Computed values

OFR2 run on SrPb3Ti4O12 in #38, neutral native O interstitial, 40-atom supercell finished: theoretical max. energy gap near E_F = 2.025 eV, theoretical energy separation between the highest filled and lowest empty states = 2.025 eV
DFT-HSE06 run on tetragonal barium tungstate, Se at the O position, 12.5% Se substitution finished: theoretical max. energy gap near E_F = 4.273 eV, theoretical energy separation between the highest filled and lowest empty states = 4.273 eV
optB86b-vdW run on α-cristobalite germanium dioxide (101), film thickness 4.1 Å finished: theoretical electronic band gap = 3.7 eV [observed: bulk GeO2 (rutile, P42/mnm): band gap = 4.68 eV (10 K, optical absorption)]
PET-OMAD-S (machine-learned potential) run on TiHf2NbC4 in #160 finished: elastic stiffness constant C44 = 192.4 GPa, Poisson's ratio (Voigt–Reuss–Hill average) = 0.217, longitudinal sound velocity v_l (polycrystalline) = 6.873 km/s, S-wave velocity of the polycrystalline material = 4.133 km/s, Θ_D (elastic) = 606.0 K
DFT-HSE06 run on Rb3NbSeSTe2 in #8 finished: ρ = 3.672 g/cc, average nearest-neighbour interatomic distance = 2.775 Å, unit-cell parameter a = 8.889 Å, lattice parameter b = 12.91 Å, c lattice constant = 7.174 Å, cell angle beta (conventional cell) = 128.2 deg
DFT-HSE06 run on ZrCuAl (10-10) in #189, film thickness 17.0 Å finished: average DOS within approximately ±0.2 eV of the Fermi level = 0.514 states/eV per atom
LAK run on Pd5InSe in #123 finished: theoretical electronic band gap = 0.0 eV
SevenNet-l3i5 (machine-learned potential) run on Ga4Al4N7As in Cm, neutral N vacancy (site 2 of 7), 32-atom cell, from the pure elements finished: E_form = 3.4 eV
DFT-r2SCAN run on Mg5ZnO6 in P4/mmm, neutral Zn-on-Mg antisite (site 1 of 3), 48-atom cell, from the pure elements finished: E_form = 2.9 eV
PET-OMAD-S (machine-learned potential) run on CaMgAg2Au3 in #5 finished: bulk modulus B = 89 GPa
r2SCAN+rVV10 run on PbZn3S4 in #215, B at the Zn position, 1 in every 12 substituted finished: substitution energy E_sub = 3.3 eV
rev-vdW-DF2 run on PuRh3 (111) in #221, film thickness 9.1 Å finished: average DOS within approximately ±0.2 eV of the Fermi level = 4.474 states/eV per atom
DFT (LDA) run on CaIrO3 (calcium iridate) in #182, Sb at the Ir position, 1 in every 6 substituted finished: average DOS within approximately ±0.4 eV of the Fermi level = 0.375 states/eV per atom
DFT-r2SCAN run on Ta2Co3Al3 in P-4m2 finished: average DOS within approximately ±0.4 eV of the Fermi level = 0.645 states/eV per atom, degree of spin polarisation around E_F = -24.09 %, highest spin magnetic moment among all atomic sites = 1.588 μ_B
PBEsol+DMFT run on Cu2As2O7 in C2/c, N substituting for O (site 1 of 4), 1 in 28 (remark: not the ground state; doubtful: the run may have ended in a false, metastable or unconverged electronic or spin state) finished: largest lasting magnetic moment of any d shell in the paramagnetic regime = 0.969 μ_B, largest equal-time local magnetic moment of any d shell = 1.043 μ_B
r2SCAN+rVV10 run on ordered Ga0.5Al0.5P0.875As0.125 in #1, neutral Al on the Ga site (site 2 of 4), 32-atom supercell, referenced to the pure elements (remark: doubtful: it includes the strain energy of another functional's geometry) finished: E_form = -0.5 eV